Simulation summary

trigonal BaEuSi$_{4}$ (space group P$\bar{3}$m1) was studied in PET-OMat-S (machine-learned potential), where its elastic stiffness c44 equals 47.46 GPa.
FeCo2Pd (space group P4mm) was studied in SevenNet-0 (machine-learned potential), where its formation energy per atom equals 0.06 eV atom⁻¹.
Within MACE-MPA-0 (machine-learned potential), tetragonal ordered Si$_{0.75}$Ge$_{0.25}$ (space group P$\bar{4}$m2) is found to have a volume per atom of 21.1 Å³ per atom.
Within DFT (PBEsol), Ba3SrSi8 (space group Cmmm) is found to have a unit-cell edge length a of 8.321 Å, a b lattice parameter of 9.830 Å, a cell length c of 7.018 Å, a density of 4.190 g/cc and a mean NN distance of 2.702 Å.
tetragonal F$_{6}$MnTa (space group P4$_{2}$/mcm) was studied in PBE+U, where its formation energy per atom equals -3.15 eV atom⁻¹.
Within PBE0, orthorhombic ordered Si$_{0.5}$Sn$_{0.5}$ (space group Imm2) is found to have a theoretical E$_{gap}$ of 0.83 eV.
Within PET-OMAD-S (machine-learned potential), rocksalt PbSe (space group Fm$\bar{3}$m) (at 4 GPa) is found to have a volume per atom of 26.5 Å³ per atom. As measured, PbSe (Fm-3m) at ambient pressure has a volume of 28.45 Å³/atom (120 K, diffraction).
rhombohedral I$_{6}$PbSn (space group R3) (applied [1$\bar{1}$00]–[0001] shear of +2.25%) was studied in vdW-DF-cx (remark: doubtful: the k-points may have missed a band edge, or a crossing of bands), where its theoretical E$_{g}$^dir equals 0.651 eV.
orthorhombic O$_{3}$SiZn (space group Imm2) (biaxially strained by -2% in the (010) plane) was studied in PBEsol+D3, where its electron effective mass equals 0.36 mₑ.
Within AM05, trigonal CGe$_{3}$Si$_{2}$ (space group P3m1) (biaxially strained by -0.5% in the (0001) plane) is found to have a density of states within about 0.2 eV of the Fermi energy of 0.095 states/eV per atom, a strain energy E$_{s}$ of 0.607 meV/atom and a mean in-plane normal stress in the tension-positive convention of -1.014 GPa.
monoclinic GePd$_{2}$Pt$_{2}$Si$_{3}$ (space group Pm) was studied in DFT (PBE), where its volume per atom equals 15.6 Å³ per atom.
AlBN2 (space group P3m1) was studied in DFT-LDA, where its electron effective mass equals 0.48 mₑ.